DFT results

We ran DFT (r2SCAN) on Sc5HfN6 [C2/m] and found that its Allen–Dynes logarithmic average frequency is 48.5 meV and its twice the first moment of the Eliashberg function α²F(ω) in r2SCAN is 645 meV².
When LiO2Ti (Fm-3m) is measured, the density is 3.8 g/cm³ (powder, cubic, disordered Li and Ti). We ran DFT (r2SCAN) on lithiated spinel LiO2Ti and found that its crystal density is 4.00 g/cm3, its formation energy ΔEcp relative to the most competing phases is 38 meV/atom, its energy of cohesion is 5.82 eV/atom and its electronic density of states at the Fermi level N(EF) is 0.42 per eV per atom.
When the (11-20) surface of LiVF3 [R3c] is calculated with r2SCAN+U, the VBM depth below vacuum is 4.14 eV.
When cubic magnesium sulphide (MgS) [#216] is calculated with MPB, on r2SCAN with the gap of HSE06, the short-wavelength limit of anomalous group-velocity dispersion in a waveguide is 725 nm.
When hexagonal BNb5Si3 [#193] is calculated with r2SCAN, at 300 K with vibrations, the mean atomic volume at T = 300 K (r²SCAN, lattice vibrations included) is 14.89 A^3/atom.
When the (010) orthorhombic N2ScZr2 surface [#71] is calculated with DFT (r2SCAN), the work function Φ is 3.06 eV.
When rock-salt protactinium nitride is calculated with the Boltzmann equation for a metal (r2SCAN, scaled by Ziman's formula, with PBEsol's spin-orbit correction), the phonon-limited resistivity at 77 K from the Ziman formula (r2SCAN, including any spin-orbit correction) is 0.71 μΩ·cm.
Experiment gives MgO (rock salt, Fm-3m) a band gap of 7.83 eV. When zinc-blende magnesia is calculated with GW (G0W0@r2SCAN), the calculated Eg is 6.62 eV.
When the (110) orthorhombic ordered CdSe0.8S0.2 surface [#44] is calculated with r2SCAN+rVV10, the surface energy per unit area is 0.65 J/m2.
When LuWO4 [P-1] is calculated with r2SCAN+U, the formation energy from the elements is -2.86 eV/atom.
When trigonal AsBi4Te7 [#164] is calculated with DFT (r2SCAN), the ratio of the two largest principal plasma energies (smaller/larger) is 1, the integrated solar absorptance A_sol of an optically flat surface is 29 %, the daylight transmittance at a film thickness of 10 nm is 8 %, the quasi-static Q_LSPR (−ε1/ε2) at 633 nm is 0.44, the 633 nm reflectivity is 76 % and the ΔR between polarizations at 633 nm is 0 points.
We ran HSE06 with spin-orbit coupling where it matters, over all directions on tetragonal AgGaS4Zn2 [#121] and found that its effective mass of electrons is 0.21 m₀.
We ran AMSET (on r2SCAN's bands) on CaTe3O8 [C2/c] and found that its μe in the photodiode is 47.8 cm²/(V s) and its hole drift mobility in the photodiode is 11.1 cm²/(V s).
When the (11-1) surface of Ag2HgGeTeSe3 [Cm] is calculated with DFT (r2SCAN) (remark: perhaps lowered by a distortion), the surface energy per unit area is 0.25 J/m2.
When orthorhombic silver(I) sulfide (Ag2S) [#63] is calculated with r2SCAN+rVV10, the net magnetic moment μ is 0.00 μB/atom.
When the (131) monoclinic Sc5Se6 surface [#12] is calculated with r2SCAN+rVV10, the work function Φ is 3.35 eV.
When orthorhombic BeMoRu [#62] is calculated with r2SCAN+rVV10, the net magnetic moment μ is 0.00 μB/atom.
When orthorhombic cesium tribromide (CsBr3) [#62] is calculated with DFT (r2SCAN), the incompressibility is 9 GPa.
In the lab, GaNbO6Sr2 (I4/m) shows a band gap of 3.8 eV (powder, diffuse reflectance). When tetragonal GaNbO6Sr2 [#87] is calculated with DD-r2SCANH with spin-orbit coupling, the calculated Eg is 5.81 eV.
When orthorhombic Cd3STe2 [#44] is calculated with r2SCAN+rVV10, the net magnetic moment μ is 0.00 μB/atom.
We ran r2SCAN+U on triclinic CuGd3O6 [#2] (temperature: 300) and found that its four-phonon scattering fraction for heat-carrying modes at 300 K from the Boltzmann transport equation with r2SCAN+U is 11.4 %, its MFP above which phonons contribute half of κL at 300 K from the Boltzmann transport equation with r²SCAN+U is 21.5 nm and its increase in κL for isotopically pure versus natural material at 300 K in r2SCAN+U is 0.45 %.
We ran DFT-PBEsol on the (21-31) hexagonal Be2Co3Lu surface [#191] and found that its surface energy per unit area is 2.60 J/m2.
When alpha-CuO3V [#148] (temperature: 300, grain: 20) is calculated with Boltzmann equation in the hybrid HSE06, the average phonon linewidth as a percentage of frequency at 300 K from a BTE calculation at the HSE06 level is 14.22 %.
We ran hybrid DFT (HSE06) on rhombohedral Ba3La4O9 [#146] and found that its formation energy from the elements is -3.12 eV/atom.
When rhombohedral Al2Co15Pr2 [#166] is calculated with DFT (r2SCAN), the formation energy from the elements is -0.07 eV/atom.
When Mg2SiO4 (Imma) is measured, the formation enthalpy is -2142 kJ/mol (β, 298 K). We ran DFT (r2SCAN) on wadsleyite (Mg2SiO4) [Imma] and found that its formation energy from the elements is -3.04 eV/atom.
We ran DFT (r2SCAN) on monoclinic BePSbSi [#9] and found that its a-axis lattice thermal conductivity at 300 K (r2SCAN, phonon BTE) is 48.26 W/mK, its lattice thermal cond. κ_latt ∥ b (T = 300 K, r2SCAN, Boltzmann eq.) is 45.66 W/mK, its phonon thermal conductivity along the c axis at 300 K from r2SCAN Boltzmann transport calculations is 50.37 W/mK, its phonon MFP at 50% of cumulative κL at 300 K from the Boltzmann transport equation with r2SCAN is 544.4 nm, its directionally averaged lattice thermal conductivity κl at 300 K for a monoisotopic composition (Peierls–Boltzmann equation, r2SCAN) is 49.31 W/mK and its fractional four-phonon contribution to the inverse lifetime of heat-carrying phonons at 300 K from Boltzmann transport theory at the r2SCAN level is 5.0 %.
When orthorhombic Au3Ba2Si [#69] is calculated with r2SCAN+rVV10, the incompressibility is 58 GPa.
We ran Boltzmann equation in PET-MAD, on a structure that the potential relaxed and DFT didn't, with Li's mass set to 23 on tetragonal LiLuO2 [#141] (temperature: 300, mass of: Li, mass: 23.0) and found that its phonon ⟨Γ/ω⟩ at 300 K (MLIP, BTE, modified mass for one element) is 26.08 %.
When monoclinic Cr3O8 [#12] is calculated with r2SCAN+U+rVV10, the volume per atom is 12.4 A^3/atom.
When the (111) surface of ZnAs [Pbca] is calculated with r2SCAN+rVV10, the surface energy per unit area is 0.70 J/m2.
When Be2SnGeSb4 [I-4] is calculated with DFT (r2SCAN), the modulus of elasticity in shear is 37 GPa and the modulus of elasticity is 91 GPa.